Computed values

* SnGe [#186], +1.2% uniaxial strain along [0001]: DFT (LDA) density of states within about 0.2 eV of the Fermi level 0.034 states/eV per atom, energy relative to the unstrained cell 1.447 meV/atom, uniaxial stress, positive in tension 1.370 GPa
* TiMoAl2 [#47]: DFT-PBE density of states within about 0.2 eV of the Fermi level 0.569 states/eV per atom, mean Fermi velocity 3.940 10⁵ m/s
* TaC [P63/mmc], started as wurtzite: DFT (LDA) density of states within about 0.2 eV of the Fermi level 0.405 states/eV per atom, mean Fermi velocity 6.622 10⁵ m/s, shear modulus (Hill average) 108.4 GPa, Young's modulus (Hill average) 288.2 GPa, energy relative to the P-62m structure -314.3 meV/atom; vs lab value: TaC (Fm-3m): shear modulus 216 GPa (room-temperature experiment of Brown et al. 1966), Young's modulus 560 GPa
* Al4SbN3 [#8]: DFT-r2SCAN density of states within about 0.2 eV of the Fermi level 0.234 states/eV per atom